Computed values

ordered In<sub>0.5</sub>Ga<sub>0.5</sub>N [P3m1, trigonal] (in the unit cell of InAlN<sub>2</sub>) was studied in DFT (PBE) (remark: without LO-TO splitting), where its highest phonon wavenumber at q = 0 (without LO–TO splitting) equals 662 cm-1.

Within r2SCAN meta-GGA, NaNCO [R3m, rhombohedral] ((0001) plane strained biaxially by +1.5%) is found to have a directional harmonic mean hole mass ⟨1/m<sub>h</sub>*⟩⁻¹ of 2.394 m_0, a strain energy E<sub>s</sub> of 0.618 meV per atom and a mean biaxial stress (tension positive) of 0.654 GPa.

zinc-blende GaP was studied in r²SCAN+D3(BJ), where its mean atomic volume equals 20 A^3/atom. As measured, it has a volume of 20.24 Å³/atom (diffraction).

wurtzite BN was studied in GW (G₀W₀@PBE), where its calculated electronic band gap equals 6.7 eV. Experimentally, BN (h-BN, P63/mmc) has a band gap of 6.1 eV.

Ca<sub>3</sub>NSb [Pm-3m, cubic] (uniaxially strained by +3.6% along [001]) was studied in DFT (PBEsol), where its B<sub>0</sub> equals 56 GPa.

Within GW (G₀W₀@PBE), LiI [Fm-3m, cubic] ((001) plane strained biaxially by +0.75%) is found to have a calculated electronic band gap of 5.9 eV. Experiment gives unstrained LiI (Fm-3m) a band gap of 5.9 eV.

Within GLLB-SC, AlCaSiH [P3m1, trigonal] ((0001) in-plane biaxial strain of -3%, no out-of-plane cell relaxation) is found to have a directional harmonic mean hole mass ⟨1/m<sub>h</sub>*⟩⁻¹ of 0.368 m_0.

BiRbS<sub>2</sub> [R-3m, rhombohedral] was studied in GLLB-SC, where its m<sub>e</sub>* equals 0.31 m_0.

Within PET-OMAD-S (machine-learned potential), CuLaSi [P6<sub>3</sub>/mmc, hexagonal] (remark: doubtful: it relaxed to a cell whose proportions differ from the given one's by over 8%) is found to have a formation enthalpy of -0.6 eV per atom.

scheelite-type PbWO4 [I41/a] was studied in DFT (PBEsol), where its mean atomic volume equals 15 A^3/atom. Experiment gives it a volume of 15.04 Å³/atom (290 K, diffraction).

TlRbO<sub>2</sub> [R-3m, rhombohedral] was studied in DFT (PBEsol) (remark: without LO-TO splitting), where its highest phonon wavenumber at q = 0 (without LO–TO splitting) equals 411 cm-1.

3C-SiC [F-43m] (+2% uniaxial strain along [110], other dimensions held) was studied in GFN1-xTB (tight binding), where its calculated minimum direct band gap equals 3.700 eV. In experiments on unstrained SiC (3C, F-43m), the smallest direct gap is 6.0 eV (298 K).

hcp Mg was studied in r2SCAN meta-GGA, where its intrinsic resistivity at 300 K equals 4 μΩ cm. When Mg (P63/mmc) is measured, the resistivity is 4.46 μΩ cm (hcp, 273 to 293 K).

antifluorite Na2S [Fm-3m] was studied in DFT (PBEsol), where its Poisson's ratio (Voigt–Reuss–Hill average) equals 0.242, its longitudinal sound velocity v<sub>l</sub> (polycrystalline) equals 5.354 km s⁻¹, its polycrystalline transverse sound velocity equals 3.122 km s⁻¹ and its Debye temperature derived from elastic moduli equals 362.6 K.

Within PET-OMAD-S (machine-learned potential), CsCl-type RhMg is found to have a G<sub>Hill</sub> of 62.64 GPa, a Young's modulus (Voigt–Reuss–Hill average) of 160.4 GPa, an elastic tensor component C<sub>11</sub> of 180.0 GPa, an elastic tensor component C<sub>12</sub> of 92.38 GPa, an elastic tensor component C<sub>44</sub> of 79.58 GPa and a Poisson's ratio (Voigt–Reuss–Hill average) of 0.280.

KTaO3 [Pm-3m] (-3.6% biaxial strain in the (001) plane, other dimensions held) was studied in DFT (PBE), where its strain energy E<sub>s</sub> equals 60.08 meV per atom and its mean biaxial stress (tension positive) equals -22.61 GPa.